First-principles data

formula, space group, case, functional, remark, result, observed
Ta₅Rh, P4/mmm, -, PET-OMat-S (machine-learned potential), -, enthalpy of formation -0.19 eV/atom, -
Nb₂MoIr, Fm3̄m, -, PBEsol, -, density of electronic states g(E) within roughly 0.2 eV on either side of the Fermi level 0.850 states/eV per atom; mean Fermi velocity ⟨v_F⟩ 4.041 10⁵ m/s; arithmetic mean of the Voigt and Reuss shear moduli 98.81 GPa; modulus of elasticity (Hill average) 262.7 GPa; elastic stiffness coefficient c11 384.6 GPa; elastic stiffness coefficient c12 193.0 GPa, -
Mg4AsSe2Cl, I4/mmm, -, HSE06, -, mass per unit volume 3.670 g/cm^3; average nearest-neighbor distance ⟨d_NN⟩ 2.648 Å; a-axis lattice constant 5.369 Å; c lattice constant 11.48 Å; mean Mg–neighbor distance (6 nearest neighbors) 2.751 Å, -
Li₂Cu₃Ni₃, Fmmm, -, LDA, doubtful: the cell and its end members may not have kept one structure, mixing enthalpy with respect to Pm3̄m LiCu₃ and Pm3̄m LiNi₃ 0.450 meV/atom, -
Ca₃PF₃, P2₁/m, -, r²SCAN, -, mean atomic volume 20.6 Å³/atom, -
silicon diselenide, P3̄m1, in the unit cell of SiS₂, optB88-vdW, without LO-TO splitting, top zone-centre optical mode 511 cm^-1, "unstrained SiSe2 (bulk chain structure of edge-sharing tetrahedra, Ibam): highest zone-centre phonon 515 cm⁻¹ (Raman)"
PbCdSnS₃, P3m1, "+1.5% equibiaxial strain in (0001), other strain components zero", MS2, -, elastic strain energy 4.426 meV/atom; direction-averaged in-plane stress σ_ip (positive for tension) 2.106 GPa, -
In2GaP3, P3m1, -0.75% biaxial strain in the (0001) plane, PBEsol, without LO-TO splitting, top zone-centre optical mode 359 cm^-1, -